Th2SbO2I in P4mm | GGA-PBEsol | lowest zone-center optical phonon frequency (negative if imaginary): 78.69 1/cm
3R-moly disulfide | PBE+D3(BJ) | a-axis length: 3.152 Å | lattice constant c: 17.96 Å | density ρ: 5.160 g/cm^3 | average nearest-neighbor distance: 2.399 Å | shortest bond length from S to its first coordination sphere: 2.398 Å | maximum first-shell bond length around sulfur: 2.399 Å; vs experiment: a = 3.16, c = 18.45 Å (rhombohedral), density 5.0098 g/cm³ (3R, single crystal)
NbCrS4 in Cmmm, -2% uniaxial strain along [001] | GGA-PBEsol | a-axis length: 8.073 Å | length of lattice vector b: 8.184 Å | lattice constant c: 3.290 Å | density ρ: 4.174 g/cm^3 | average nearest-neighbor distance: 2.319 Å | shortest bond length from Cr to its first coordination sphere: 2.274 Å
Ag5LaBa2S6 in C2/m, +1.2% biaxial strain in the (001) plane | GGA-PBEsol | a-axis length: 13.94 Å | length of lattice vector b: 4.275 Å | lattice constant c: 10.93 Å | density ρ: 5.850 g/cm^3 | average nearest-neighbor distance: 2.608 Å | shortest bond length from Ag to its first coordination sphere: 2.386 Å; vs experiment: Ag5LaBa2S6 (C2/m): a = 13.909, b = 4.229, c = 11.213 Å (single crystal, 115 K, single-crystal X-ray diffraction, on the paper's own axes)
ReTiSe4, nanosheet | GGA-PBE | electronic DOS in a window of about ±0.2 eV centered on the Fermi energy: 0.400 states/eV per atom
HfSSe, nanosheet | rSCAN (remark: doubtful) | ionisation energy: 6.01 eV
Cu7Co2Fe3 in P-4m2 | GGA-PBEsol | heat of formation: 0.17 eV per atom
V3Al3N8 in Pm | r²SCAN (remark: doubtful) | electron effective mass m*: 3.62 mₑ